First-principles data

Compound & Space group & System & measured & Method & Remark & Result \\
\hline
CaRuIrSi$_{2}$ (calcium ruthenium iridium silicide) & I$\bar{4}$m2, tetragonal & neutral Si-on-Ru antisite, 25-atom supercell, referenced to the pure elements & - & r2SCAN+SOC & - & ΔE$_{f}$ 2.14 eV \\
Sc$_{4}$Co$_{2}$Cu intermetallic & R$\bar{3}$m, rhombohedral & (0001) surface, 21.1-Å-thick slab & - & MS-PBEl & - & vacuum work function 2.68 eV \\
LiCuAl$_{2}$Se$_{4}$ (lithium copper aluminum selenide) & I$\bar{4}$, tetragonal & neutral Al-on-Cu antisite, periodic cell with 64 atoms & - & DD-RSH-CAM & - & calculated widest band gap in the vicinity of the Fermi level 2.058 eV; calculated electronic gap between occupied and empty levels 1.506 eV \\
PtAg3 & Pm-3m & Bi substituting for Pt, 1 in 8 & - & PET-MAD-S 1.6 (machine-learned potential) & - & ΔE$_{sub}$ 0.36 eV \\
Ga$_{2}$Al$_{2}$NP$_{3}$ & R3m, rhombohedral & neutral P vacancy defect (next to 3 Al and 1 Ga), periodic cell with 32 atoms & - & hybrid DFT (HSE06) & - & calculated widest band gap in the vicinity of the Fermi level 0.357 eV; calculated electronic gap between occupied and empty levels 0.000 eV \\
Au$_{4}$Cu$_{5}$Zn intermetallic & - & (100) film, thickness ≈ 13 Å, indices referred to the ordered cell, Pt substituted for the outermost Au & - & WC & - & vacuum work function 4.97 eV \\
Au$_{2}$Cu$_{8}$Ge (gold copper germanide) & - & (100) film, thickness ≈ 13 Å, indices referred to the ordered cell, Pt substituted for the outermost Au & - & DFT (LDA) & - & mean density of states in a window of roughly ±0.2 eV centred on E$_{F}$ 0.344 states/eV per atom \\
SnGeSi$_{2}$O$_{8}$ & P2/m, monoclinic & neutral Ge vacancy defect, periodic cell with 48 atoms & - & N12 & - & total magnetization of the cell 3.998 μ_B; highest spin moment of any atom 0.615 μ_B \\
PdNiAu6 & I4/mmm & (100) surface, 4.0 Å film & - & HISS & doubtful & spin polarisation near the Fermi level 3.00 % \\
In3Al2AsSb4 & C2 & (100) surface, 5.0 Å film & - & hybrid DFT (HSE06) & - & E$_{vac}$ − E$_{VBM}$ 4.96 eV \\
IrCo intermetallic & P$\bar{6}$m2, hexagonal & (11$\bar{2}$0) surface, 4.0-Å-thick slab & - & DFT-PBEsol & - & vacuum work function 4.74 eV \\
Sr$_{3}$LaRuZnO$_{8}$ & Amm2, orthorhombic & - & - & hybrid DFT (HSE06) & - & cell parameter a 5.562 Å; unit-cell parameter b 5.549 Å; unit-cell edge length c 12.56 Å; ρ 5.965 g/cm³; average nearest-neighbor distance ⟨d$_{NN}$⟩ 2.106 Å; average distance between each Sr atom and its closest neighbour 2.454 Å \\
IrCoGe$_{4}$ (iridium cobalt germanide) & P4/mmm, tetragonal & (101) surface, 13.3-Å-thick slab & - & DFT (r2SCAN) & - & vacuum work function 4.80 eV \\
MnPd$_{4}$CuNi$_{3}$ intermetallic & Fmm2, orthorhombic & - & - & hybrid DFT (HSE06) & - & net spin moment 0.84 μB per atom \\
Ca$_{2}$Ir$_{2}$In intermetallic & P4/mbm, tetragonal & (100) surface, 10.3-Å-thick slab & - & HSE12s & - & calculated VBM–CBM gap 0.00 eV \\
Ba$_{2}$TbSbO$_{6}$ & Fm$\bar{3}$m, cubic & - & a = 8.452 Å (diffraction) & DFT-PBEsol & - & cell parameter a 8.426 Å; ρ 7.231 g/cm³; average nearest-neighbor distance ⟨d$_{NN}$⟩ 2.214 Å; shortest nearest-neighbor distance 1.994 Å \\